DFT results

* tetragonal perovskite SrRuO3 (I4/mcm), 3 GPa: r²SCAN+rVV10 density of states N(E) averaged over approximately E_F ± 0.2 eV 0.239 states/eV per atom, spin polarization around the Fermi energy -89.16 %, maximum local spin moment 1.423 μB [measured: SrRuO3 (Pnma): ordered moment = 1.4 μB (for Ru, at a low temperature, by neutron diffraction, on a powder)]
* lanthanum copper zinc silicide (LaCuZn2Si) (Imm2): r²SCAN density of states N(E) averaged over approximately E_F ± 0.2 eV 0.354 states/eV per atom
* FePt6Zn intermetallic (P4/mmm): DFT-LDA density of states N(E) averaged over approximately E_F ± 0.2 eV 0.789 states/eV per atom, spin polarization around the Fermi energy -3.62 %, maximum local spin moment 3.139 μB
* ZrMn2 intermetallic (Fd-3m): DFT-LDA density of states N(E) averaged over approximately E_F ± 0.2 eV 1.304 states/eV per atom, spin polarization around the Fermi energy 34.04 %, maximum local spin moment 0.679 μB
* PdSi (P63/mmc), at 3 GPa: OFR2 density of states N(E) averaged over approximately E_F ± 0.2 eV 0.454 states/eV per atom, average Fermi velocity 7.188 10⁵ m/s, enthalpy difference with respect to the Pnma structure 161.8 meV atom⁻¹
* In2Ga2SeTe3 (R3m), -3.6% biaxial strain in the (0001) plane, other dimensions held: r²SCAN (remark: doubtful) density of states N(E) averaged over approximately E_F ± 0.2 eV 0.344 states/eV per atom, elastic strain energy 23.88 meV atom⁻¹
* Ti3Mo2C2N3 (R3m), at 5 GPa: AM05 density of states N(E) averaged over approximately E_F ± 0.2 eV 0.484 states/eV per atom
* HfIr8 intermetallic (I4/mmm): SCAN density of states N(E) averaged over approximately E_F ± 0.2 eV 1.042 states/eV per atom
* La2Cu4GeSb3 (P-4m2): mBEEF (remark: doubtful) density of states N(E) averaged over approximately E_F ± 0.2 eV 0.230 states/eV per atom
* FeCo2Pt4Ni intermetallic (P2/m), +0.5% equibiaxial strain in (100): N12 density of states N(E) averaged over approximately E_F ± 0.2 eV 1.181 states/eV per atom, spin polarization around the Fermi energy -60.32 %, maximum local spin moment 2.780 μB
* Pd3Sn intermetallic (Fm-3m), cell parameters taken from Cu3Sn: BEEF-vdW density of states N(E) averaged over approximately E_F ± 0.2 eV 0.388 states/eV per atom, average Fermi velocity 8.884 10⁵ m/s
* zirconium sulfide (ZrS) (P4/nmm), +2% strain along [100], no Poisson relaxation: vdW-DF3-opt1 density of states N(E) averaged over approximately E_F ± 0.2 eV 0.687 states/eV per atom, average Fermi velocity 4.883 10⁵ m/s, elastic strain energy 4.262 meV atom⁻¹, longitudinal stress in uniaxial tension (+) or compression (−) 4.007 GPa
* ScAu6Zn intermetallic (P4/mmm): vdW-DF-C09 density of states N(E) averaged over approximately E_F ± 0.2 eV 0.439 states/eV per atom
* In2Ga3N2Sb3 (R3m): DFT-LDA density of states N(E) averaged over approximately E_F ± 0.2 eV 0.216 states/eV per atom
* Ba2LiAg3Sn4 intermetallic (P-4m2): PBEsol+D3(BJ) density of states N(E) averaged over approximately E_F ± 0.2 eV 0.557 states/eV per atom
* zinc antimonide (Zn3Sb2) (R-3c): r²SCAN density of states N(E) averaged over approximately E_F ± 0.2 eV 0.064 states/eV per atom, total energy with respect to the C2/m structure 79.18 meV atom⁻¹